Compound; Space group; expt.; Theory; Result
Al₂AuMn; P4/mmm; -; r2SCAN meta-GGA; "average Bader volume per Mn atom 13.7 Å^3; average Bader volume per Au atom 26.6 Å^3; average Bader volume per Al atom 9.7 Å^3"
Sr₄N₂HI; R-3m; -; r2SCAN meta-GGA; "average Bader volume per Sr atom 20.0 Å^3; average Bader volume per N atom 23.2 Å^3; average Bader volume per H atom 17.9 Å^3; average Bader volume per I atom 42.7 Å^3"
PdRhBaGe₂; I-4m2; -; r2SCAN meta-GGA; "stiffness coefficient c11 98.6 GPa; stiffness coefficient c12 28.1 GPa; stiffness coefficient c13 58.4 GPa; stiffness coefficient c33 58.7 GPa; stiffness coefficient c44 35.5 GPa; stiffness coefficient c66 4.5 GPa"
SnGa₂Mg₅; I4/mcm; -; r2SCAN meta-GGA; "width of the hyperbolic frequency range 0.00 eV; average interband contribution to Im(ε) in the 800–2500 nm range 55"
SiO₂; Imma; "SiO2 (amorphous): density 2.27 g/cm³ (300 K); SiO2 (cristobalite): cohesive energy 1845 kJ/mol"; r2SCAN meta-GGA; "distance to the convex hull 21 meV/atom; atomization energy per atom 6.45 eV atom⁻¹; ρ_calc 1.80 g cm⁻³"
Au₂Li₂RbSb₂; R-3m; -; r2SCAN+rVV10; "bare Drude plasma energy 3.78 eV; lowest of the three principal unscreened plasma energies 0.24 eV; lowest plasmon energy 11.00 eV; −Re(ε)/Im(ε) at a wavelength of 633 nm 0.01; absorptance averaged over the solar spectrum in the opaque limit 57 %; T_vis of a 10 nm film 53 %"
TeO₂; Pmc2₁; "TeO2 (P41212): refractive index 2.26 (at 633 nm); TeO2 (alpha, tetragonal paratellurite, P41212): electronic permittivity 5.38 (single crystal, along c, 300 K, FT-IR reflectance); TeO2 (tellurite, Pbca): size of the birefringence 0.35 (single crystal, at 671 nm)"; r2SCAN+rVV10 shifted to the HSE06 gap; "refractive index in the long-wavelength limit 2.17; electronic dielectric constant 4.69; n(589 nm) 2.24; double refraction at long wavelengths 0.131; Δn at 589 nm 0.154; Abbe number V_d 23"
TlAsO₄; Cmcm; -; r2SCAN meta-GGA; "number of electrons in occupied 6s states per Tl atom 0.7; centre of gravity of the occupied Tl 6s states with respect to the top of the valence band -5.61 eV; number of electrons in occupied 6p states per Tl atom 0.7; centre of gravity of the occupied Tl 6p states with respect to the top of the valence band -3.56 eV; number of electrons in occupied 4s states per As atom 0.6; centre of gravity of the occupied As 4s states with respect to the top of the valence band -8.40 eV"
ordered In₀.₂₅Ga₀.₂₅Al₀.₅Br₂; P-3m1; -; r2SCAN+rVV10; "electron eff. mass (ab plane) 0.36 m₀; conduction-band effective mass along c 8.9 m₀"
IrLa₈As₃Te₄; R-3m; -; r2SCAN+rVV10; DOS(E_F) 0.51 per eV per atom
BaLaCu10; Pmmm; -; r2SCAN meta-GGA; E_form -0.04 eV atom⁻¹
AmCs₄O₄; C2/m; -; r2SCAN meta-GGA; "average Bader volume per Cs atom 35.8 Å^3; average Bader volume per Am atom 17.1 Å^3; average Bader volume per O atom 16.2 Å^3"
SnGa₂Ni₅; I4/mmm; -; r2SCAN meta-GGA; "number of electrons in occupied 3d states per Ni atom 8.9; barycentre of the filled part of the Ni 3d band referenced to the Fermi energy -1.98 eV; number of electrons in occupied 4s states per Ga atom 1.1; barycentre of the filled part of the Ga 4s band referenced to the Fermi energy -7.91 eV; number of electrons in occupied 4p states per Ga atom 2.5; barycentre of the filled part of the Ga 4p band referenced to the Fermi energy -4.81 eV"
C28H18N4O2; P-1; -; r2SCAN+rVV10; energy separation ΔE to the next valence band 0.45 eV
InAuNd; P-62m; -; r2SCAN meta-GGA; "bare Drude plasma energy 3.16 eV; lowest of the three principal unscreened plasma energies 2.10 eV; lowest plasmon energy 12.35 eV; absorptance averaged over the solar spectrum in the opaque limit 43 %; T_vis of a 10 nm film 23 %; width of the hyperbolic frequency range 0.16 eV"
CoCaF₆; R-3; -; r2SCAN with spin–orbit coupling; spin part of the magnetisation 0.11 T